When W2GeSi3 (space group C2) is calculated with MACE-MPA-0 (machine-learned potential) (remark: without LO-TO splitting), the highest Γ-point phonon frequency is 354 1/cm.

When monoclinic Ag2 Ni1 Pd2 (space group No. 10) is calculated with HSE (remark: doubtful), the volume is 15 A^3/atom.

We ran GGA-PBEsol on Cs3RbPb4I12 (space group Pm) and found that its electron effective mass is 0.49 m0.

We ran PET-OMat-S (machine-learned potential) on spinel CdIn$_2$O$_4$ (space group No. 227) (ε$_{biax}$ = +1% in the (110) plane) and found that its volume is 15 A^3/atom. When unstrained CdIn2O4 (Fd-3m) is measured, the volume is 13.75 Å³/atom (diffraction).

We ran GGA-PBEsol on NiCu3Ag2 (space group P-3m1) (+2% uniaxial strain along [0001], other dimensions held) and found that its electronic density of states near the Fermi level (within about 0.2 eV) is 0.475 states/eV per atom, its E$_{strained}$ − E$_{unstrained}$ is 3.966 meV atom⁻¹ and its applied uniaxial stress (σ > 0 for tension) is 4.453 GPa.

When monoclinic Bi2 Cu1 Mn1 O6 (space group No. 12) is calculated with HISS (remark: not the ground state), the volume is 12 A^3/atom.

When BaGeTeO6 (space group P-6c2) is calculated with r²SCAN+D3(BJ)-ATM, the volume is 15 A^3/atom.

When monoclinic Co1 Pt3 (space group No. 12) is calculated with GGA-PBEsol, the wavenumber of the lowest-lying optical phonon at the Brillouin zone centre (negative if imaginary) is 87.90 1/cm.